Simulation summary

LaWO4 in C2/c, -1% biaxial strain in the (010) plane | DFT (PBEsol) | density of states within about 0.4 eV of the Fermi energy 0.422 states/eV per atom | ΔE vs. the undeformed cell 1.767 meV atom⁻¹ | avg. in-plane stress (+ = tension) -2.174 GPa
Fe13Ga3 in Amm2 | SCAN | total magnetic moment per atom 2.10 μ_B/atom
Fe2Co2Cu5Au3 in Cm, -1.5% equibiaxial strain in (001), other strain components zero | HSE06 hybrid DFT | total magnetic moment per atom 0.86 μ_B/atom
CoPt2Pd in P4/mmm, collinear uudd ordering | PBEsol+SOC | calculated E_gap 0.00 eV
C4H7BrClNS2 in Cc | PET-MAD-S 1.6 (machine-learned potential) | frequency of the lowest Γ-point optical mode (negative values denote imaginary frequencies) 30.23 cm⁻¹
PdNi2B in Cmcm | MACE-MPA-0 (machine-learned potential) | modulus of rigidity (Hill average) 68.69 GPa | isotropic Young's modulus in the Voigt–Reuss–Hill (VRH) scheme 185.1 GPa | VRH Poisson's ratio 0.347 | polycrystalline longitudinal elastic wave velocity vl 5.656 km/s | transverse wave speed cT in a polycrystalline solid 2.735 km/s | Debye temperature derived from elastic moduli 416.5 K
GeH3Cl in Cmc21 | HSE06+D3 | calculated density 2.174 g/cc | nearest-neighbor distance averaged over all atoms 1.651 Å | lattice constant a 7.236 Å | lattice parameter b 5.590 Å | c lattice constant 8.393 Å | ⟨dNN⟩ (Ge site, 3-fold coordination) 1.515 Å
hafnium silicate (HfSiO4) in F-43m, uniaxially strained by -1.2% along [110] | MACE-MPA-0 (machine-learned potential) | ΔE vs. the undeformed cell 0.627 meV atom⁻¹ | longitudinal stress in uniaxial tension (+) or compression (−) -0.705 GPa
Hf2Ge in I4/mcm, uniaxially strained by -1.5% along [110] | r2SCAN meta-GGA | average transverse strain 0.366 %
PtSnMoS6 in P3m1 | r²SCAN+rVV10 | density of states within about 0.2 eV of the Fermi energy 0.172 states/eV per atom
Sc5GaTe4 in I4/m | r²SCAN+rVV10 (remark: doubtful: it includes the strain energy of another functional's geometry) | ΔHf -1.22 eV atom⁻¹
V3Pb in Cmcm | PET-OMAD-S (machine-learned potential) | average volume per atom 15.6 Å³ per atom [observed: V3Pb (Pm-3n): volume = 15.04 Å³/atom (diffraction)]
sodium hydrogen selenide (NaHSe) in P21/m | r2SCAN meta-GGA | average volume per atom 19.2 Å³ per atom
Ni7Sn in P-6m2 | PBEsol+DMFT | max. long-lived d moment (PM state) 0.326 μ_B | instantaneous d-shell moment (maximum over sites) 1.045 μ_B | effective mass enhancement 2.043
Au2CdSiSe4 in Pmn21 | r²SCAN+D4 | me* 0.50 m_0
AgInCdSiSe4 in I-4 | DFT (PBEsol) (remark: doubtful: the cell is unstable against strain in DFT) | elastic tensor component C11 50.93 GPa | elastic tensor component C12 47.61 GPa | elastic tensor component C13 46.39 GPa | elastic tensor component C33 57.21 GPa | elastic tensor component C44 -150.4 GPa
rhombohedral bismuth ferrite in R3c, applied [0001]–[11-20] shear of +5.4% | LC-ωPBE | calculated E_gap 8.59 eV
Mn2Ni3 in R-3m | DFT (PBEsol) (remark: doubtful: the run may have ended in a false, metastable or unconverged electronic or spin state) | ΔHf 0.01 eV atom⁻¹
stannite Cu2ZnGeS4 in I-42m | BLYP | calculated lowest direct band-gap energy E_dir 0.531 eV [observed: band gap = 2.25 eV (stannite, 300 K, direct)]
ordered CsMgZn3As1.5P1.5 in Fmm2, 57% unlike-species pairs, Fmm2 ordering | HSE06 hybrid DFT | calculated lowest direct band-gap energy E_dir 1.065 eV | energy difference ΔE with respect to the C2 arrangement having 73% dissimilar-atom pairs -4.789 meV atom⁻¹
GaAl4PAs4 in Imm2 | r²SCAN+D3(BJ) (remark: doubtful: it includes the strain energy of another functional's geometry) | ΔHf -0.58 eV atom⁻¹
CdPb2Br6 in R-3m | rVV10 | average volume per atom 33.3 Å³ per atom
AgCu2Al in Pm | PET-OMAD-S (machine-learned potential) | ΔHf -0.03 eV atom⁻¹
Y3Ru2In in P4/mmm | DFT (PBEsol) | density of states within about 0.2 eV of the Fermi energy 0.534 states/eV per atom
MnFe3Co3Pt in P4mm, -2% biaxial strain in the (001) plane | DFT-LDA (remark: not the ground state; doubtful) | total magnetic moment per atom 0.49 μ_B/atom
Sr3Y2MoO9 in P-3m1 | revTPSS | hole effective mass mh* harmonically averaged over directions 1.288 m_0
C16H22O8 in P-1, at 1 GPa | r²SCAN+D3(BJ) | frequency of the lowest Γ-point optical mode (negative values denote imaginary frequencies) 59.06 cm⁻¹
Ga2Al4As3Sb3 in P3m1 | DFT-LDA | reflectance at 589 nm 40.44 % | refractive index n (λ = 589 nm) 4.343 | optical extinction coefficient at a wavelength of 589 nm 0.787 | refractive index n (λ = 193 nm) 0.891 | optical extinction coefficient at a wavelength of 193 nm 2.407
TiFe2In in P4/mmm | r²SCAN+rVV10 (remark: doubtful) | total magnetic moment per atom 0.96 μ_B/atom
RuPt6Ni in P4/mmm | optB88-vdW | density of states within about 0.2 eV of the Fermi energy 1.673 states/eV per atom | spin polarisation in the vicinity of the Fermi level -8.51 % | largest atomic spin magnetic moment 0.401 μ_B
tin selenide (SnSe) in P63/mmc | rev-vdW-DF2 | density of states within about 0.2 eV of the Fermi energy 0.183 states/eV per atom | average Fermi velocity 6.028 10⁵ m/s | modulus of rigidity (Hill average) 20.22 GPa | isotropic Young's modulus in the Voigt–Reuss–Hill (VRH) scheme 52.96 GPa | relative total energy (Pnma phase taken as zero) 64.49 meV atom⁻¹ | VRH Poisson's ratio 0.310 [observed: SnSe (Pnma): Young's modulus = 26.4 GPa (ultrasonic pulse echo); SnSe (α, Pnma): shear modulus = 16 GPa, Poisson's ratio = 0.22]
antifluorite lithium telluride in Fm-3m | DFT (PBEsol) | calculated density 3.510 g/cc | nearest-neighbor distance averaged over all atoms 2.791 Å | lattice constant a 6.445 Å | ⟨dNN⟩ (Te site, 8-fold coordination) 2.791 Å [observed: density = 3.39 g/cm³ (fluorite, X-ray), a = 6.5 Å (fluorite, X-ray diffraction)]